Simulation summary

## Co2VGa (Fm-3m)
optB88-vdW results
magnetic moment: 0.50 μB per atom
lab value: saturation moment per atom 0.48 μB

## LuFe2O4 (R-3m)
r²SCAN results
volume: 12.0 Å³ per atom
lab value: volume 12.34 Å³/atom (diffraction)

## rock salt NbC
rev-vdW-DF2 results
formation energy: -0.63 eV per atom
lab value: formation enthalpy -138.2 kJ/mol (NaCl type)

## tetragonal Na3PS4
r²SCAN results
remark: the highest of several in any direction
LO phonon at Γ: 562 cm⁻¹

## Heusler Ni2ZrAl
r²SCAN+rVV10 results
spin moment of Ni: 0.00 μB

## vulcanite CuTe (Pmmn)
rVV10 results
longitudinal speed of sound: 2.73 km/s
transverse speed of sound: 1.46 km/s
Debye temperature: 165 K

## C1b MnNiSb
PBE0 results
volume: 17.3 Å³ per atom
lab value: volume 17.35 Å³/atom (diffraction)

## ulexite (NaCaB5O6(OH)6·5H2O)
PBE+D3 results
lattice constant a: 6.609 Å
lattice constant b: 8.710 Å
lattice constant c: 12.772 Å
cell angle α: 104.96 degrees
cell angle β: 90.59 degrees
cell angle γ: 108.39 degrees

## potassium blue bronze (K3Mo10O30)
r²SCAN+D3 results
magnetic moment: 0.00 μB per atom

## PdCrO2 delafossite
rev-vdW-DF2 results
spin moment of Cr: 2.18 μB
lab value: ordered moment 2.2 μB (delafossite, single crystal, for Cr, 2 K, single-crystal neutron diffraction)

## Ru2VGe (Fm-3m)
HSE06+D3 results
remark: in its own antiferromagnetic order
magnetic moment: 0.00 μB per atom

## OsGe2 (C2/m)
HSE06+D3 results
lattice constant a: 8.905 Å
lattice constant b: 3.037 Å
lattice constant c: 7.605 Å
cell angle β: 119.21 degrees

## yellow-phase CsSnI3 (Pnma)
optB88-vdW results
lattice constant a: 10.451 Å
lattice constant b: 4.753 Å
lattice constant c: 17.731 Å
lab value: a = 10.35, b = 4.763, c = 17.684 Å (300 K, X-ray diffraction, on the paper's own axes)

## rock salt RbCl
r²SCAN+rVV10, at 300 K with vibrations results
volume: 36.1 Å³ per atom
lab value: volume 35.63 Å³/atom (diffraction)

## B4C (Cm)
revPBE results
remark: of the electrons alone, at long wavelengths
refractive index: 2.66
birefringence: 0.0441
lab value: B4C (trigonal, R-3m): refractive index 3.231 (at 589 nm)

## rutile (TiO2)
r²SCAN results
lattice constant a: 4.602 Å
lattice constant c: 2.959 Å
lab value: a = 4.593, c = 2.961 Å (rutile)

## cubic RbCaF3
r²SCAN+D3 results
volume: 17.4 Å³ per atom
lab value: volume 17.56 Å³/atom (diffraction)

## 3C-SiC (F-43m)
r²SCAN results
lattice constant a: 4.355 Å
lab value: a = 4.358 Å (β)

## CePt (Cmcm)
r²SCAN+D4 results
magnetic moment: 0.53 μB per atom

## MAX-phase Ti2AlN
RPBE results
bulk modulus: 148 GPa
lab value: bulk modulus 169 GPa (powder, synchrotron X-ray diffraction in a diamond anvil cell to about 50 GPa)

## OsO4 (C2/c)
GGA-PBEsol results
formation energy: -0.99 eV per atom
lab value: formation enthalpy -394.1 kJ/mol (yellow, 298 K)

## NaCl-type SmTe, 4f electrons treated as valence
B3LYP results
isotropic shear modulus: 21.6 GPa
isotropic Young's modulus: 52.6 GPa
isotropic Poisson's ratio: 0.218
elastic constant C11: 73.4 GPa
elastic constant C12: 9.9 GPa
elastic constant C13: 9.9 GPa

## BaMnF4 (Cmc21)
DFT-LDA results
lattice constant a: 4.162 Å
lattice constant b: 14.650 Å
lattice constant c: 5.768 Å
lab value: a = 4.22, b = 15.1, c = 6 Å (255 K, diffraction, on the paper's own axes)

## Fe2GeO4 (Fd-3m)
HSEsol results
formation energy: -1.72 eV per atom

## hcp Gd (P63/mmc)
revPBE+D3 results
volume: 30.2 Å³ per atom
lab value: volume 33.10 Å³/atom (diffraction)

## orthorhombic PdS2
LAK results
lattice constant a: 5.569 Å
lattice constant b: 5.651 Å
lattice constant c: 8.136 Å
lab value: a = 5.46, b = 5.541, c = 7.531 Å (powder, on the paper's own axes)

## half-Heusler ZrNiSn
r²SCAN results
bulk modulus: 132 GPa

## Ba2NiWO6 (Fm-3m)
vdW-DF3-opt2 results
spin moment of Ni: 1.54 μB
lab value: ordered moment 2.3 μB (perovskite, for Ni, neutron diffraction)

## rutile MgF2 (P42/mnm)
PBE+D3 results
formation energy: -3.56 eV per atom
lab value: formation enthalpy -1124.2 kJ/mol, or -3.8839 eV/atom (sellaite, 298.15 K)

## CsCl-type TlCl, geometry: r2SCAN-rVV10
HSE06, changed by as much as spin-orbit coupling changes the semilocal one results
theoretical band gap: 2.11 eV
lab value: band gap 3.2 eV (cubic)

## Cs3Bi2I6Cl3 (P-3m1)
LAK results
formation energy: -1.30 eV per atom

## C15 HfZn2
AM05 results
volume: 15.7 Å³ per atom
lab value: volume 16.34 Å³/atom (diffraction)